First-principles data

## KC6O3NH4 [P21/c]
HSE06+D3 results
calculated least direct gap: 4.26 eV
density: 1.90 g/cm³
energy above competing phases: 175 meV/atom

## juangodoyite Na2CuC2O6 [P2_1/c]
hybrid DFT (HSE06) results
calculated least direct gap: 4.33 eV

## rhombohedral ZnK4P2 [R-3m]
hybrid DFT (HSE06) results
calculated least direct gap: 1.70 eV

## Al2CoO4 spinel
hybrid DFT (HSE06) results
calculated least direct gap: 5.20 eV
density: 4.43 g/cm³
energy above competing phases: -60 meV/atom
lab value: density = 4370 kg/m³ (291 K); Al2CoO4 (Fd-3m): band gap = 3.9 eV (powder, nanostructure, diffuse reflectance)

## pyrochlore Ti2Y2O7
hybrid DFT (HSE06) results
calculated least direct gap: 4.56 eV
density: 5.02 g/cm³
energy above competing phases: -5 meV/atom
lab value: density = 5.03 g/cm³ (pyrochlore, directly measured density)

## orthorhombic K2Te3 [Pnma]
hybrid DFT (HSE06) results
calculated least direct gap: 1.52 eV

## cubic FeN [F-43m]
hybrid DFT (HSE06) results
calculated least direct gap: 2.40 eV

## raspite-type WPbO4
r2SCAN+U results
calculated least direct gap: 3.24 eV
lab value: optical gap = 3.75 eV (6 K, exciton band from reflectance with Kramers-Kronig analysis)

## Ca6VO8 [Fm-3m]
hybrid DFT (HSE06) results
calculated least direct gap: 3.03 eV

## trigonal AlGaN2 [P3m1]
hybrid DFT (HSE06) results
calculated least direct gap: 4.21 eV

## VO [Pmmn]
hybrid DFT (HSE06) results
calculated least direct gap: 3.59 eV
density: 5.64 g/cm³
energy above competing phases: -39 meV/atom
lab value: VO (Fm-3m): density = 5.758 g/cm³

## rhombohedral PtBaI6 [R-3]
hybrid DFT (HSE06) results
calculated least direct gap: 1.82 eV
calculated band gap with spin-orbit coupling: 1.38 eV

## Li4InF7 [P-1]
hybrid DFT (HSE06) results
calculated least direct gap: 7.63 eV
calculated band gap with spin-orbit coupling: 7.57 eV

## monoclinic Na3SbO4 [P2/c]
hybrid DFT (HSE06) results
calculated least direct gap: 4.14 eV

## rhombohedral Rb2SrC2O6 [R-3m]
hybrid DFT (HSE06) results
calculated least direct gap: 5.95 eV

## monoclinic N2H11SO8P [P2_1]
hybrid DFT (HSE06) results
calculated least direct gap: 7.22 eV

## zircon VGdO4
hybrid DFT (HSE06) results
calculated least direct gap: 4.52 eV

## monoclinic ZrSi2O6 [C2/c]
hybrid DFT (HSE06) results
calculated least direct gap: 6.88 eV

## Ti3VO8 [C222]
r2SCAN+U results
calculated least direct gap: 1.33 eV

## rhombohedral Ag3AsSe3 [R3c]
DFT (r2SCAN) results
calculated least direct gap: 1.43 eV

## tetragonal ZrHfO4 [I4_1md], no spin
DFT (r2SCAN) results
calculated least direct gap: 4.34 eV

## tetragonal CuN3 [I4_1/amd]
hybrid DFT (HSE06) results
calculated least direct gap: 2.04 eV
lab value: CuN3 (I41/a): band gap = 4.17 eV

## monoclinic CuC3N4H5S [P2_1/c]
hybrid DFT (HSE06) results
calculated least direct gap: 3.79 eV

## α-GeTe [R3m]
hybrid DFT (HSE06) results
calculated least direct gap: 0.98 eV
calculated band gap with spin-orbit coupling: 0.70 eV
lab value: optical gap = 0.8 eV (crystalline, approximate absorption edge, probably Burstein-shifted above the true gap)

## trigonal Ca6N3HBr2 [P-3m1]
hybrid DFT (HSE06) results
calculated least direct gap: 3.31 eV

## orthorhombic Al4PbCaO8 [Imm2]
hybrid DFT (HSE06) results
calculated least direct gap: 5.25 eV
calculated band gap with spin-orbit coupling: 4.73 eV

## γ-Na2BeF4 [Pnma]
hybrid DFT (HSE06) results
calculated least direct gap: 9.23 eV

## tetragonal ZrHf2N4 [I-42d]
hybrid DFT (HSE06) results
calculated least direct gap: 1.77 eV

## orthorhombic Al3ScN4 [Amm2]
hybrid DFT (HSE06) results
calculated least direct gap: 4.38 eV

## hexagonal ZnCaOS [P6_3mc]
hybrid DFT (HSE06) results
calculated least direct gap: 4.04 eV
lab value: optical gap = 4.5 eV (the peak of the host exciton's band, not its onset, at 10 K, by luminescence excitation spectroscopy, on a powder)

## monoclinic Sc2CaTe4 [P2/m]
hybrid DFT (HSE06) results
calculated least direct gap: 0.85 eV

## AgAl3As2Se2 [P-4m2]
hybrid DFT (HSE06) results
calculated least direct gap: 2.07 eV